* raspite (PbWO4) (P21/c): r2SCAN high-frequency dielectric constant 4.71, lowest optical phonon frequency ω<sub>opt</sub>(Γ) 32 cm^-1, highest zone-centre vibrational frequency including the LO shift 902 cm^-1 [expt.: PbWO4 (I41/a): electronic permittivity = 4.3 (single crystal, in the basal plane, 293 K, infrared reflectivity oscillator fit)]
* O6 Te2 Zr1 (P2<sub>1</sub>): r2SCAN high-frequency dielectric constant 3.98, lowest optical phonon frequency ω<sub>opt</sub>(Γ) 42 cm^-1, highest zone-centre vibrational frequency including the LO shift 879 cm^-1
* aeschynite-type CaTa<sub>2</sub>O<sub>6</sub>: HSE06 high-frequency dielectric constant 4.24, lowest optical phonon frequency ω<sub>opt</sub>(Γ) 48 cm^-1, highest zone-centre vibrational frequency including the LO shift 922 cm^-1
* cubic double perovskite Ba<sub>2</sub>MgWO<sub>6</sub>: r2SCAN high-frequency dielectric constant 4.23, lowest optical phonon frequency ω<sub>opt</sub>(Γ) 123 cm^-1, highest zone-centre vibrational frequency including the LO shift 810 cm^-1
* Al1 O3 Y1 (Pbcm): r²SCANh high-frequency dielectric constant 3.77, lowest optical phonon frequency ω<sub>opt</sub>(Γ) 60 cm^-1, highest zone-centre vibrational frequency including the LO shift 792 cm^-1 [expt.: Al1 O3 Y1 (orthorhombic distorted perovskite (Pbnm), Pnma): electronic permittivity = 3.625 (single crystal, along b, 300 K, spectroscopic ellipsometry)]
* Y2HfO5 (P-1): r2SCAN high-frequency dielectric constant 4.02, lowest optical phonon frequency ω<sub>opt</sub>(Γ) 68 cm^-1, highest zone-centre vibrational frequency including the LO shift 727 cm^-1
* Sr16Ca7AlW7SbO48 (P1): r²SCANh high-frequency dielectric constant 3.80, lowest optical phonon frequency ω<sub>opt</sub>(Γ) 64 cm^-1, highest zone-centre vibrational frequency including the LO shift 851 cm^-1
* Hf2 O6 Zr1 (P4<sub>2</sub>/nmc): HSE06 high-frequency dielectric constant 4.56, lowest optical phonon frequency ω<sub>opt</sub>(Γ) 28 cm^-1, highest zone-centre vibrational frequency including the LO shift 738 cm^-1
* ScAlO<sub>3</sub> perovskite: HSE06 high-frequency dielectric constant 3.87, lowest optical phonon frequency ω<sub>opt</sub>(Γ) 147 cm^-1, highest zone-centre vibrational frequency including the LO shift 825 cm^-1
* Au2 Ba4 Hf1 O8 Sc2 (I4/mmm): r2SCAN high-frequency dielectric constant 5.70, lowest optical phonon frequency ω<sub>opt</sub>(Γ) -14 cm^-1, highest zone-centre vibrational frequency including the LO shift 761 cm^-1
* B2 La1 O6 Sc1 (P2<sub>1</sub>): r2SCAN high-frequency dielectric constant 3.70, lowest optical phonon frequency ω<sub>opt</sub>(Γ) 64 cm^-1, highest zone-centre vibrational frequency including the LO shift 1449 cm^-1
* O24 Pt1 Sn8 Sr7 (P4mm): r²SCANh high-frequency dielectric constant 3.87, lowest optical phonon frequency ω<sub>opt</sub>(Γ) 54 cm^-1, highest zone-centre vibrational frequency including the LO shift 783 cm^-1
* Ba3Y2Ag2O5Te2 (Cmc21): r2SCAN high-frequency dielectric constant 5.56, lowest optical phonon frequency ω<sub>opt</sub>(Γ) 30 cm^-1, highest zone-centre vibrational frequency including the LO shift 698 cm^-1
* Hf1 O5 Sc2 (Cmc2<sub>1</sub>): r2SCAN high-frequency dielectric constant 3.88, lowest optical phonon frequency ω<sub>opt</sub>(Γ) 90 cm^-1, highest zone-centre vibrational frequency including the LO shift 817 cm^-1
* Tl2W2O7 (P21/c): r2SCAN high-frequency dielectric constant 5.04, lowest optical phonon frequency ω<sub>opt</sub>(Γ) 16 cm^-1, highest zone-centre vibrational frequency including the LO shift 920 cm^-1
* YNbO4 (P2/c): r2SCAN high-frequency dielectric constant 4.55, lowest optical phonon frequency ω<sub>opt</sub>(Γ) 138 cm^-1, highest zone-centre vibrational frequency including the LO shift 842 cm^-1